* AlZnAu4Sc2 (P4/mmm): r²SCAN, harmonic softest optical mode frequency at the Γ point (r2SCAN, negative for an unstable mode) 25 cm⁻¹, r2SCAN wavenumber of the highest optical mode at Γ excluding the non-analytical term 252 cm⁻¹, r2SCAN minimum phonon frequency ω_min over cell-doubling modes (< 0 if imaginary) -2 cm⁻¹, ω_max (r2SCAN) 260 cm⁻¹
* RbPO3 (rubidium polyphosphate) (C2/c): r²SCAN, harmonic softest optical mode frequency at the Γ point (r2SCAN, negative for an unstable mode) 61 cm⁻¹, r2SCAN wavenumber of the highest optical mode at Γ excluding the non-analytical term 1162 cm⁻¹, r2SCAN minimum phonon frequency ω_min over cell-doubling modes (< 0 if imaginary) 29 cm⁻¹, r2SCAN most negative phonon frequency (0 if no imaginary modes) 0 cm⁻¹, ω_max (r2SCAN) 1210 cm⁻¹, mean vibrational frequency from the r²SCAN functional 441 cm⁻¹
* BaC2 (barium dicarbide) (R-3m): r²SCAN, harmonic softest optical mode frequency at the Γ point (r2SCAN, negative for an unstable mode) 157 cm⁻¹, r2SCAN wavenumber of the highest optical mode at Γ excluding the non-analytical term 1872 cm⁻¹, r2SCAN minimum phonon frequency ω_min over cell-doubling modes (< 0 if imaginary) 42 cm⁻¹, r2SCAN most negative phonon frequency (0 if no imaginary modes) 0 cm⁻¹, ω_max (r2SCAN) 1878 cm⁻¹, mean vibrational frequency from the r²SCAN functional 364 cm⁻¹ [observed: BaC2 (I4/mmm): highest zone-centre phonon 1832 cm⁻¹ (powder)]
* Pa2RbCsTe6 (Fm-3m): r²SCAN+rVV10, harmonic softest optical mode frequency at the Γ point (r2SCAN, negative for an unstable mode) -20 cm⁻¹, r2SCAN wavenumber of the highest optical mode at Γ excluding the non-analytical term 189 cm⁻¹, r2SCAN minimum phonon frequency ω_min over cell-doubling modes (< 0 if imaginary) -17 cm⁻¹, r2SCAN most negative phonon frequency (0 if no imaginary modes) -20 cm⁻¹, ω_max (r2SCAN) 201 cm⁻¹
* Cr3S4 (I41/amd): r²SCAN, harmonic softest optical mode frequency at the Γ point (r2SCAN, negative for an unstable mode) 85 cm⁻¹, r2SCAN wavenumber of the highest optical mode at Γ excluding the non-analytical term 362 cm⁻¹, r2SCAN minimum phonon frequency ω_min over cell-doubling modes (< 0 if imaginary) 50 cm⁻¹, r2SCAN most negative phonon frequency (0 if no imaginary modes) 0 cm⁻¹, ω_max (r2SCAN) 373 cm⁻¹, mean vibrational frequency from the r²SCAN functional 243 cm⁻¹
* Th3SeS2 (P-3m1): r²SCAN, harmonic softest optical mode frequency at the Γ point (r2SCAN, negative for an unstable mode) 80 cm⁻¹, r2SCAN wavenumber of the highest optical mode at Γ excluding the non-analytical term 297 cm⁻¹, r2SCAN minimum phonon frequency ω_min over cell-doubling modes (< 0 if imaginary) 39 cm⁻¹, r2SCAN most negative phonon frequency (0 if no imaginary modes) 0 cm⁻¹, ω_max (r2SCAN) 297 cm⁻¹, mean vibrational frequency from the r²SCAN functional 165 cm⁻¹
* Ti10Sc8N21 (Cm): r²SCAN, harmonic softest optical mode frequency at the Γ point (r2SCAN, negative for an unstable mode) 44 cm⁻¹, r2SCAN wavenumber of the highest optical mode at Γ excluding the non-analytical term 710 cm⁻¹, r2SCAN minimum phonon frequency ω_min over cell-doubling modes (< 0 if imaginary) -59 cm⁻¹, r2SCAN most negative phonon frequency (0 if no imaginary modes) -59 cm⁻¹, ω_max (r2SCAN) 715 cm⁻¹
* PtCaH6 (F-43m): r²SCAN, harmonic softest optical mode frequency at the Γ point (r2SCAN, negative for an unstable mode) 166 cm⁻¹, r2SCAN wavenumber of the highest optical mode at Γ excluding the non-analytical term 2168 cm⁻¹, r2SCAN minimum phonon frequency ω_min over cell-doubling modes (< 0 if imaginary) 43 cm⁻¹, r2SCAN most negative phonon frequency (0 if no imaginary modes) 0 cm⁻¹, ω_max (r2SCAN) 2169 cm⁻¹, mean vibrational frequency from the r²SCAN functional 910 cm⁻¹
* Mo5O14Cl2 (Cm): r²SCAN+rVV10, harmonic softest optical mode frequency at the Γ point (r2SCAN, negative for an unstable mode) 31 cm⁻¹, r2SCAN wavenumber of the highest optical mode at Γ excluding the non-analytical term 1057 cm⁻¹, r2SCAN minimum phonon frequency ω_min over cell-doubling modes (< 0 if imaginary) -108 cm⁻¹, r2SCAN most negative phonon frequency (0 if no imaginary modes) -108 cm⁻¹, ω_max (r2SCAN) 1060 cm⁻¹
* Fr6Te2S (I4/mmm): r²SCAN+rVV10, harmonic softest optical mode frequency at the Γ point (r2SCAN, negative for an unstable mode) 19 cm⁻¹, r2SCAN wavenumber of the highest optical mode at Γ excluding the non-analytical term 146 cm⁻¹, r2SCAN minimum phonon frequency ω_min over cell-doubling modes (< 0 if imaginary) 9 cm⁻¹, r2SCAN most negative phonon frequency (0 if no imaginary modes) 0 cm⁻¹, ω_max (r2SCAN) 160 cm⁻¹, mean vibrational frequency from the r²SCAN functional 56 cm⁻¹
* Mo2NbTiYO12 (Cm): r²SCAN+rVV10, harmonic softest optical mode frequency at the Γ point (r2SCAN, negative for an unstable mode) 59 cm⁻¹, r2SCAN wavenumber of the highest optical mode at Γ excluding the non-analytical term 1053 cm⁻¹, r2SCAN minimum phonon frequency ω_min over cell-doubling modes (< 0 if imaginary) 24 cm⁻¹, r2SCAN most negative phonon frequency (0 if no imaginary modes) 0 cm⁻¹, ω_max (r2SCAN) 1062 cm⁻¹, mean vibrational frequency from the r²SCAN functional 393 cm⁻¹
* Zn11Lu (Pm-3m): r²SCAN, harmonic softest optical mode frequency at the Γ point (r2SCAN, negative for an unstable mode) 37 cm⁻¹, r2SCAN wavenumber of the highest optical mode at Γ excluding the non-analytical term 236 cm⁻¹, r2SCAN minimum phonon frequency ω_min over cell-doubling modes (< 0 if imaginary) 26 cm⁻¹, r2SCAN most negative phonon frequency (0 if no imaginary modes) 0 cm⁻¹, ω_max (r2SCAN) 236 cm⁻¹, mean vibrational frequency from the r²SCAN functional 138 cm⁻¹
* Ta2SrH6 (Fd-3m): r²SCAN, harmonic softest optical mode frequency at the Γ point (r2SCAN, negative for an unstable mode) -187 cm⁻¹, r2SCAN wavenumber of the highest optical mode at Γ excluding the non-analytical term 1830 cm⁻¹, r2SCAN minimum phonon frequency ω_min over cell-doubling modes (< 0 if imaginary) -357 cm⁻¹, r2SCAN most negative phonon frequency (0 if no imaginary modes) -357 cm⁻¹, ω_max (r2SCAN) 1830 cm⁻¹
* Ge (germanium) (P4_32_12): r²SCAN, harmonic softest optical mode frequency at the Γ point (r2SCAN, negative for an unstable mode) 60 cm⁻¹, r2SCAN wavenumber of the highest optical mode at Γ excluding the non-analytical term 285 cm⁻¹, r2SCAN minimum phonon frequency ω_min over cell-doubling modes (< 0 if imaginary) 56 cm⁻¹, r2SCAN most negative phonon frequency (0 if no imaginary modes) 0 cm⁻¹, ω_max (r2SCAN) 285 cm⁻¹, mean vibrational frequency from the r²SCAN functional 175 cm⁻¹ [observed: Ge (diamond type, Fd-3m): highest zone-centre phonon 301 cm⁻¹ (Raman scattering)]
* Be3Mo (Pm-3m): r²SCAN, harmonic softest optical mode frequency at the Γ point (r2SCAN, negative for an unstable mode) 398 cm⁻¹, r2SCAN wavenumber of the highest optical mode at Γ excluding the non-analytical term 568 cm⁻¹, r2SCAN minimum phonon frequency ω_min over cell-doubling modes (< 0 if imaginary) 200 cm⁻¹, r2SCAN most negative phonon frequency (0 if no imaginary modes) 0 cm⁻¹, ω_max (r2SCAN) 638 cm⁻¹, mean vibrational frequency from the r²SCAN functional 431 cm⁻¹
* P2O5 (phosphoric anhydride) (Pnma): r²SCAN+rVV10, harmonic softest optical mode frequency at the Γ point (r2SCAN, negative for an unstable mode) 27 cm⁻¹, r2SCAN wavenumber of the highest optical mode at Γ excluding the non-analytical term 1429 cm⁻¹, r2SCAN minimum phonon frequency ω_min over cell-doubling modes (< 0 if imaginary) 22 cm⁻¹, ω_max (r2SCAN) 1429 cm⁻¹
* PbBi2MgO8 (P-1): r²SCAN, harmonic softest optical mode frequency at the Γ point (r2SCAN, negative for an unstable mode) 69 cm⁻¹, r2SCAN wavenumber of the highest optical mode at Γ excluding the non-analytical term 669 cm⁻¹, r2SCAN minimum phonon frequency ω_min over cell-doubling modes (< 0 if imaginary) 52 cm⁻¹, r2SCAN most negative phonon frequency (0 if no imaginary modes) 0 cm⁻¹, ω_max (r2SCAN) 681 cm⁻¹, mean vibrational frequency from the r²SCAN functional 328 cm⁻¹